DFT results

ordered WS₁.₅Se₀.₅, 2D sheet, ε = +3% along the shortest lattice translation, zero transverse strain; HSE06@PBE; calculated band gap 2.29 eV
In₃Sn [Cmmm, #65]; r²SCAN; calculated band gap 0.00 eV [experiment: In3Sn (I4/mmm): band gap = 0 eV (a metal, no gap)]
VC [P6₃/mmc, #194], initial structure: wurtzite; GFN1-xTB (tight binding); volume 10.2 Å³ per atom [experiment: VC (Fm-3m): volume = 9.14 Å³/atom (diffraction)]
VNb₅N₆ [P6̄m2, #187], biaxial ε∥ = -1%, (112̄0) plane; PET-OMAD-S (machine-learned potential); volume 10.0 Å³ per atom